Computed values

Ti3TaC in C2/m was studied in r2SCAN, where its V/N equals 15.1 Å3/atom. Nb3GeN in Cmcm was studied in r2SCAN, where its V/N equals 14.5 Å3/atom. Within r2SCAN, NiPu2ZrS5 in Cmc21 is found to have a V/N of 19.6 Å3/atom. When C18H18N8NiO2 (P-1) is measured, the volume is 10.50 Å³/atom (298 K, diffraction). Within r²SCAN+rVV10, C18H18N8NiO2 in P-1 is found to have a V/N of 9.6 Å3/atom. In experiments on PtCOCl2 (P42/m), the volume is 22.04 Å³/atom (diffraction). Within r²SCAN+rVV10, PtCOCl2 in P42/m is found to have a V/N of 20.8 Å3/atom. Within r²SCAN+U+rVV10, MgMnI4 in C2/m is found to have a V/N of 34.1 Å3/atom. W2CuP3 in C2/m was studied in r2SCAN, where its V/N equals 14.4 Å3/atom. When Cu3(CO3)2(OH)2 (P21/c) is measured, the volume is 10.11 Å³/atom (diffraction). azurite Cu3(CO3)2(OH)2 was studied in r2SCAN, where its V/N equals 10.1 Å3/atom. TlBi2O4Cl in P4/mmm was studied in r2SCAN, where its V/N equals 16.8 Å3/atom. Y3Zn4Si4 in Immm was studied in r2SCAN, where its V/N equals 18.3 Å3/atom. Within r2SCAN, SrGa2 (strontium digallide) in Imma is found to have a V/N of 23.4 Å3/atom. C26H32Cd2N6O12 in P-1 was studied in r²SCAN+rVV10, where its V/N equals 9.1 Å3/atom. Within r²SCAN+rVV10, CsKPbCl4 in I4mm is found to have a V/N of 36.6 Å3/atom. LaRhAu2 in C2/c was studied in r2SCAN, where its V/N equals 21.1 Å3/atom. C16H12F2N2O2 in P-1 was studied in r²SCAN+rVV10, where its V/N equals 9.8 Å3/atom. MnFeRuAs in F-43m was studied in r2SCAN, where its V/N equals 12.9 Å3/atom. Within r2SCAN, Gd4ZrO4Se4 in C2/m is found to have a V/N of 20.4 Å3/atom. Within r²SCAN+rVV10, Na2RuBr6 in P21/c is found to have a V/N of 26.5 Å3/atom. Sr2Pd12P7 in P-3 was studied in r2SCAN, where its V/N equals 16.1 Å3/atom. Na2Pt3O8 in C2/m was studied in r2SCAN, where its V/N equals 13.1 Å3/atom. Within r²SCAN+rVV10, Cs2FeVS4 in Fddd is found to have a V/N of 29.0 Å3/atom. Sc2Zr in Cmcm was studied in r2SCAN, where its V/N equals 24.2 Å3/atom. SnSbO4 in Cmmm was studied in r2SCAN, where its V/N equals 12.8 Å3/atom. MnNi2Ga2 in P-3m1 was studied in r2SCAN, where its V/N equals 13.7 Å3/atom. Within r2SCAN, Sr3CaRh in C2/m is found to have a V/N of 40.1 Å3/atom. TiRuPdAl in P4mm was studied in r2SCAN, where its V/N equals 14.4 Å3/atom. Within r2SCAN, ScRhP in Pnma is found to have a V/N of 15.1 Å3/atom. Within r²SCAN+rVV10, SrInBi in P3m1 is found to have a V/N of 34.4 Å3/atom. MgNiPd2 in P4/mmm was studied in r2SCAN, where its V/N equals 14.0 Å3/atom. Rb3La2BiSe6 in C2/m was studied in r²SCAN+rVV10, where its V/N equals 33.0 Å3/atom. K2BaPa2O7 in I4/mmm was studied in r2SCAN, where its V/N equals 18.1 Å3/atom. Within r²SCAN+rVV10, Na8Sb2Se in Immm is found to have a V/N of 26.3 Å3/atom.